Ti4InSnC2 (11-20) surface (P-6m2), 7.8 Å film / r²SCAN / specific surface energy 2.21 J m⁻²
La2NiTiO6 (R-3) / r²SCAN (remark: not the ground state) / theoretical band gap 2.34 eV
Cd2SnO4 (C2/m), (110) surface, 12.5 Å film / r²SCAN (remark: doubtful: the cells may differ in a second way, such as a distortion that only some of them made, so their differences needn't come from the stated change) / specific surface energy 0.63 J m⁻²
CsPbBr3 (Cmcm) / revM11 / theoretical band gap 8.31 eV
CsSn2Br5 (Fmmm), neutral Br self-interstitial, 32-atom cell / PBEsol+D3 / theoretical max. energy gap near EF 2.061 eV / theoretical gap between the highest occupied and lowest unoccupied levels 0.000 eV [experiment: undoped CsSn2Br5 (I4/mcm): band gap = 3.3 eV (powder, diffuse reflectance)]
ZnAl3, (110) surface slab, about 8 Å thick ({100} on the underlying cubic axes), with Cd for the outermost Al / HSE06 (remark: doubtful) / mean density of states in a window of roughly ±0.2 eV centred on EF 0.292 states/eV per atom
Zr2GaSb3 (P-4m2), Zn substituting for Ga, 1 in 4 / GAM / ΔE_sub 0.64 eV
Ag2Al (P21/m) / LDA (remark: doubtful: it includes the strain energy of another functional's geometry) / E_f -0.10 eV atom⁻¹
NbSn (001) surface (Cmcm), 11.1 Å film / optB88-vdW / mean density of states in a window of roughly ±0.2 eV centred on EF 0.560 states/eV per atom
YTaGe (P4/nmm) / GGA-PBEsol / bulk modulus 116 GPa
Ba3Ta2O7 (I4/mmm) / SevenNet-0 (machine-learned potential) / elastic stiffness coefficient c44 39.10 GPa / ν (Hill average) 0.299
YSc2AlInN5 (C2/m) / GGA-PBEsol / E_f -1.36 eV atom⁻¹